Simulation summary

We ran PBEsol on CdK2O2 (space group I4/mmm, no. 139) and found that its atomic volume is 20.8 Å³/atom. When CdK2O2 (Pbcn) is measured, the volume is 19.20 Å³/atom (diffraction).

We ran BEEF-vdW on Al4PdNiRu4 (space group Amm2, no. 38) and found that its atomic volume is 13.7 Å³/atom.

We ran r2SCAN-L on ZnPtBa (space group P63/mmc, no. 194) and found that its atomic volume is 26.3 Å³/atom.

We ran r²SCAN on HfCu2Se3 (space group P21/m, no. 11) and found that its atomic volume is 21.3 Å³/atom.

When Ba4N2FBr (space group R-3m) is calculated with PBEsol, the atomic volume is 25.1 Å³/atom.

We ran LDA on Zr3C2N (space group I4/mmm, no. 139) and found that its atomic volume is 12.3 Å³/atom.

We ran HSE06 on AgNi5 (space group Cmmm) (remark: doubtful: the cell isn't fully relaxed) and found that its atomic volume is 13.1 Å³/atom.

When BiAl2SbO8 (space group Immm, no. 71) is calculated with PBEsol, the atomic volume is 10.7 Å³/atom.

When Mg2CaH6 (space group P4/mmm, no. 123) (+0.8% (110) biaxial strain) is calculated with PET-MAD-S 1.6 (machine-learned potential), the atomic volume is 11.9 Å³/atom.

When MoWGe2Si2 (space group C2/m) is calculated with HSE06, the atomic volume is 14.1 Å³/atom.

When NbZnPt2 (space group P4/mmm) is calculated with r2SCAN+SOC, the atomic volume is 15.5 Å³/atom.

When BiInSb2Se2Te4 (space group Pm, no. 6) is calculated with BEEF-vdW, the atomic volume is 33.3 Å³/atom.

We ran r²SCAN on PbSrF6 (space group R-3, no. 148) and found that its atomic volume is 13.5 Å³/atom. In experiments on PbSrF6 (P42/mmc), the volume is 15.20 Å³/atom (diffraction).

When Cd2MgS2Te (space group P3m1, no. 156) is calculated with PBEsol, the atomic volume is 27.1 Å³/atom.

We ran r2SCAN+SOC on Zn2Pd2La4BC (space group I4/mmm, no. 139) (uniaxial strain ∥ [100]: -2.4%) and found that its atomic volume is 23.2 Å³/atom.

When In4As2PSb (space group I-4, no. 82) (+2% (001) biaxial strain) is calculated with HSE06, the atomic volume is 29.7 Å³/atom.